Simulation summary

| formula | space group | case | measured | method | average volume per atom [A^3/atom] |
|---|---|---|---|---|---|
| BaCoIn3 | No. 221 | - | - | GGA-PBEsol | 24.8 |
| Be3HgS4 | No. 65 | - | - | GGA-PBEsol | 14.4 |
| A15 V3Ir | Pm-3n | +3% uniaxial strain along [001] | unstrained V3Ir (Pm-3n): volume = 13.70 Å³/atom (diffraction) | WC | 13.6 |
| magnesium orthogermanate | No. 74 | - | Mg2GeO4 (Fd-3m): volume = 10.01 Å³/atom (diffraction) | r²SCAN+SOC | 10.2 |
| ordered Mg0.5Cd0.5Te | No. 160 | - | - | HSE | 34.5 |
| K2CdSiTe4 | I-42m | - | - | HSE | 34.0 |
| InAl2PAs2 | No. 119 | - | - | r²SCAN | 23.7 |
| Ta4Nb3Ti | P4/mmm | - | - | GGA-PBEsol | 17.4 |
| Ti2Ru3P2 | No. 160 | - | - | PBEsol+U | 13.9 |
| Ti3V2WRh3Ga3 | No. 44 | - | - | r²SCAN | 14.6 |
| RuIrGa2 | No. 123 | - | - | PET-OMAD-S (machine-learned potential) | 13.5 |
| SrPbHf2S4O2 | Imm2 | - | - | MACE-MPA-0 (machine-learned potential) | 20.5 |
| α-germanium selenide | No. 62 | - | volume = 22.91 Å³/atom (diffraction) | r²SCAN+rVV10 | 23.7 |
| Cs2RbK3At6 | No. 8 | - | - | HSE | 54.8 |
| ordered Ga2Sb0.5As0.5Bi | No. 82 | - | - | HSE | 28.7 |
| PdAl4Si | No. 166 | - | - | GGA-PBEsol | 17.4 |